Computed values

- β-cristobalite SiO<sub>2</sub> (#122), (110)-oriented surface, t<sub>film</sub> = 8.8 Å: DFT-PBEsol calculated smallest direct gap 3.739 eV; vs measured: bulk SiO2 (P42/mnm): optical gap = 8.75 eV (single crystal, 290 K, optical absorption threshold)
- TiHfO<sub>4</sub> (#11): DFT-PBE calculated smallest direct gap 3.669 eV
- Si<sub>3</sub>N<sub>4</sub>, (0001) slab, ca. 7 Å thick, outermost nitrogen exchanged for arsenic: DFT-PBE calculated smallest direct gap 1.289 eV
- cubic Na3SbSe4 (I-43m), (001) surface, 18.5 Å film: PBE0@PBE calculated smallest direct gap 2.683 eV
- Li<sub>4</sub>PCl (#166), (11-20)-oriented surface, t<sub>film</sub> = 6.3 Å: DFT-PBEsol calculated smallest direct gap 1.227 eV
- BiCaS<sub>2</sub>F (#129): HSE03 calculated smallest direct gap 1.081 eV
- BaSeS<sub>3</sub> (#11): PBE0@PBE calculated smallest direct gap 2.539 eV
- beta-NaFeO2-type InLiSe<sub>2</sub>, (010)-oriented surface, t<sub>film</sub> = 8.6 Å: PBE0@PBE calculated smallest direct gap 3.415 eV; vs measured: bulk InLiSe2 (Pna21): band gap = 2.86 eV
- Sc<sub>2</sub>Ge<sub>2</sub>S<sub>5</sub> (#164): HSE03 calculated smallest direct gap 1.238 eV
- HInO<sub>2</sub> (#31): PBE0@PBE calculated smallest direct gap 4.612 eV; vs measured: optical gap = 3.7 eV (at an unstated temperature, by diffuse reflectance, on a powder)
- alpha-quartz GeO2 (P3221), (0001) surface, 7.7 Å film: DFT-HSE06 calculated smallest direct gap 4.269 eV; vs measured: bulk GeO2 (hexagonal, quartz type, P3121): band gap = 6.6 eV
- WMgO<sub>4</sub> (#141), (110)-oriented surface, t<sub>film</sub> = 7.1 Å: SCAN calculated smallest direct gap 4.200 eV; vs measured: bulk WMgO4 (wolframite, P2/c): band gap = 4.06 eV (direct, optical absorption)